First-principles data

With GGA-PBE, we obtain for GeSi₂C₃ in P3m1 a cell length a of 3.148 angstrom, a cell length c of 7.971 angstrom, a crystallographic density Dx of 4.000 g/cc and an average distance from each atom to its closest neighbor of 1.815 angstrom.

Calculations on AlTiBi₂O₆ in P4/mmm (on the lattice of Gd2TiAlO6) with GGA-PBEsol yield a density of states within about 0.2 eV of the Fermi energy of 0.320 states/eV per atom.

With SevenNet-0 (machine-learned potential), we obtain for ordered W₀.₅Mo₀.₅O₃ in Pmm2 (-4.5% biaxial strain in the (001) plane) an atomic volume of 15.0 A^3/atom.

Calculations on FeRuBi₂O₆ in R3 (-1.2% biaxial strain in the (0001) plane) with GGA-PBE (remark: not the ground state) yield a cell length a of 5.595 angstrom, a cell length c of 14.12 angstrom, a crystallographic density Dx of 8.734 g/cc, an average distance from each atom to its closest neighbor of 2.078 angstrom, a distance from iron to the closest atom in its first coordination shell of 1.972 angstrom and a distance from Fe to its farthest first-shell neighbor of 2.175 angstrom.

Calculations on ordered SnS₀.₅Se₀.₅ in Pmm2 with GGA-PBEsol yield a distance from S to its farthest first-shell neighbor of 3.090 angstrom.

With GFN1-xTB (tight binding), we obtain for ordered Ge₀.₆₂₅Si₀.₃₇₅ in P3m1 (+1% uniaxial strain along [11-20]) an atomic volume of 23.5 A^3/atom.

Calculations on Pd₃Co₁₁ in P3m1 with MACE-MPA-0 (machine-learned potential) yield a shear modulus (VRH average) of 88.44 GPa, an E_VRH of 230.0 GPa, a c11 of 326.6 GPa, a c12 of 148.6 GPa, a c13 of 104.1 GPa and a c33 of 358.7 GPa.

With GGA-PBE, we obtain for chalcopyrite MgSiN2 in I-42d (+2.25% biaxial strain in the (001) plane) a static dielectric constant ε0 of 9.7. In the lab, unstrained MgSiN2 (Pna21) shows a static permittivity of 10 (powder).

Calculations on cuprite (Cu₂O) (-1% uniaxial strain along [110]) with MACE-MPA-0 (machine-learned potential) yield an elastic strain energy of 0.095 meV atom⁻¹ and a uniaxial stress (tension positive) of -0.225 GPa.

Calculations on CrSi2-type TaGe₂ with GGA-PBEsol yield a density of states within about 0.2 eV of the Fermi energy of 0.367 states/eV per atom.

Calculations on NbCrLiO₄ in P4₃22 with optB88-vdW yield a density of states within about 0.4 eV of the Fermi energy of 0.318 states/eV per atom, a spin polarisation of the electronic states near the Fermi level of 18.38 % and a largest local magnetic moment (spin contribution) of 2.975 Bohr magnetons.

Calculations on RuHfSrBaO₆ in F4̄3m with GGA-PBEsol yield a magnetic moment per atom of 0.20 Bohr magnetons per atom.

Calculations on Ti₂MnPbO₆ in P4/mmm with GGA-PBE (remark: doubtful) yield an effective mass of electrons of 0.60 m_0.

With GGA-PBEsol, we obtain for MgCd₂Se₃ in P3m1 (+1.5% uniaxial strain along [1-100]) a cell length a of 4.309 angstrom, a cell length c of 10.38 angstrom, a crystallographic density Dx of 4.894 g/cc, an average distance from each atom to its closest neighbor of 2.603 angstrom, a distance from cadmium to the closest atom in its first coordination shell of 2.627 angstrom and a distance from Cd to its farthest first-shell neighbor of 2.634 angstrom.

With GGA-PBE, we obtain for a sheet of ordered Ta₀.₅Nb₀.₅S₂ a cell length a of 3.339 angstrom, a unit-cell parameter b of 5.800 angstrom, an average distance from each atom to its closest neighbor of 2.475 angstrom and a thickness t measured between outermost atomic centres of 3.155 angstrom.

With SCAN, we obtain for GaAgOSe in R3m a calculated bandgap of 0.00 eV.

With optB86b-vdW, we obtain for a sheet of ordered BiAsSe₀.₅Te₂.₅ (remark: doubtful) an ionization energy of 5.05 eV.

Calculations on Cu₂SiP₂ in Pmmm (at 10 GPa) with r²SCAN yield a cell length a of 3.132 angstrom, a unit-cell parameter b of 3.716 angstrom, a cell length c of 5.976 angstrom, a crystallographic density Dx of 5.184 g/cc, an average distance from each atom to its closest neighbor of 2.291 angstrom and a distance from copper to the closest atom in its first coordination shell of 2.221 angstrom.

Calculations on SnRuSr₂O₆ in I4/m (+1.5% uniaxial strain along [110]) with GGA-PBEsol yield a density of states within about 0.2 eV of the Fermi energy of 0.481 states/eV per atom, a spin polarisation of the electronic states near the Fermi level of -99.52 %, a largest local magnetic moment (spin contribution) of 1.379 Bohr magnetons, an elastic strain energy of 1.746 meV atom⁻¹ and a uniaxial stress (tension positive) of 3.170 GPa.

Calculations on α′-Ag3In in Pm-3m (+0.5% biaxial strain in the (110) plane) with SevenNet-l3i5 (machine-learned potential) (remark: without LO-TO splitting) yield a highest phonon wavenumber at q = 0 (without LO–TO splitting) of 126 cm-1.

With r²SCAN, we obtain for Pb2ZrSnO6 in Pmm2 a cell length a of 4.137 angstrom, a unit-cell parameter b of 5.822 angstrom, a cell length c of 5.913 angstrom, a crystallographic density Dx of 8.400 g/cc and an average distance from each atom to its closest neighbor of 2.110 angstrom.

With PET-OMAD-S (machine-learned potential), we obtain for Al₃Ga₄P₇ in R3m (R3m order with 14% unlike pairs) an atomic volume of 20.3 A^3/atom.

Calculations on alpha-GaLiO₂ (+1.2% uniaxial strain along [11-20]) with WC yield an effective mass of electrons of 0.40 m_0.

With DFT-LDA, we obtain for MnCdS₂ in Cm (-0.8% uniaxial strain along [010]) a largest local magnetic moment (spin contribution) of 4.465 Bohr magnetons.

With GW (G0W0@PBE), we obtain for ScYO₃ in P3m1 a calculated bandgap of 5.56 eV. Experiment gives ScYO3 (amorphous) a band gap of 6.0 eV (film).

With GGA-PBE, we obtain for VWO₄ in Cmmm (+1.2% uniaxial strain along [100]) an atomic volume of 10.9 A^3/atom.

With HSE06@PBE, we obtain for a sheet of MoSTe (+2% uniaxial strain along a shortest lattice vector) (remark: doubtful) a conduction band minimum below the vacuum level of 4.57 eV.

Calculations on ordered In₀.₃₇₅Ga₀.₆₂₅Te₀.₁₂₅Se₀.₈₇₅ in Cm (+1.6% biaxial strain in the (100) plane) with MACE-MPA-0+D3(BJ) (machine-learned potential) yield an elastic strain energy of 3.995 meV atom⁻¹ and a ⟨σ∥⟩ (tension positive) of 1.417 GPa.

Calculations on ordered Ge₀.₂₅Si₀.₇₅C in P3m1 (-1.5% biaxial strain in the (0001) plane) with r²SCAN yield an atomic volume of 10.4 A^3/atom.

With PW91, we obtain for HfZr3O8 in Pmmm (on the lattice of HfTi3O8) (remark: doubtful) an effective mass of electrons of 0.69 m_0.

With SCAN, we obtain for tetragonal perovskite VPbO₃ (spins alternating (100) planes) a largest local magnetic moment (spin contribution) of 0.965 Bohr magnetons.

With DFT-LDA, we obtain for MgS in P4/nmm (at 2 GPa) a calculated min. direct gap of 1.837 eV.